DFT results

* lanthanum scandium oxide (space group P3m1), with the lattice vectors of LaYO3: DFT (PBE) εs 29.7; vs experimental value: unstrained LaScO3 (Pnma): static permittivity 30 (298 K)
* ordered ReS0.5SeTe0.5 (space group P-3m1): PBE+D3(BJ) calculated density 9.638 g/cm^3, ⟨dNN⟩ 2.507 Å, unit-cell edge length a 3.283 Å, cell length c 25.46 Å, Re-site bond length averaged over the 6 nearest neighbours 2.545 Å
* ordered W0.5Mo0.5S2, 2D form, both in-plane lattice constants changed by -1%: GFN1-xTB (tight binding) (remark: without LO-TO splitting) ω_max(Γ) 439 cm⁻¹
* Ba2BiTaO6 (space group Pmm2): HSE06@PBE computed min. direct gap 3.427 eV; vs experimental value: Ba2BiTaO6 (R-3): band gap 3.2 eV (film, 40 nm, optical absorption)
* VNbO4 (space group Cmmm): r2SCAN meta-GGA (remark: doubtful: it includes the strain energy of another functional's geometry) ΔE relative to P21/c 34.30 meV per atom
* Mo4W2TaZr (space group R-3m): EAM (force field) (remark: without LO-TO splitting) ω_max(Γ) 238 cm⁻¹
* Ni3Zn3Ge2 (space group Pm): PET-OMat-S (machine-learned potential) bulk modulus B0 120 GPa
* molybdenum dioxydibromide (space group Cc), [001], [010] shear strain component = +4.5%: DFT (PBE) computed min. direct gap 1.085 eV
* ordered Sc0.5Ga0.5N (space group P3m1), (11-20) biaxial strain, ε = +1%: DFT (PBE) unit-cell edge length a 3.410 Å, cell length c 5.366 Å, calculated density 4.427 g/cm^3, ⟨dNN⟩ 2.013 Å, minimum distance from Sc to its nearest neighbors 2.061 Å, first-shell Sc bond distance (max.) 2.163 Å
* MgZnSn2O6 (space group R3): vdW-DF-cx (remark: doubtful: it includes the strain energy of another functional's geometry) E_f -1.94 eV/atom
* copper monoxide (space group P63mc): SevenNet-0 (machine-learned potential) (remark: doubtful: it includes the strain energy of another functional's geometry) ΔE relative to P4/nmm -32.31 meV per atom
* AlScLa2O6 (space group R-3), (0001) biaxial strain, ε = -0.8%: DFT (PBEsol) unit-cell edge length a 5.512 Å, cell length c 13.43 Å, calculated density 6.283 g/cm^3, ⟨dNN⟩ 2.015 Å, minimum distance from O to its nearest neighbors 1.902 Å, first-shell O bond distance (max.) 2.059 Å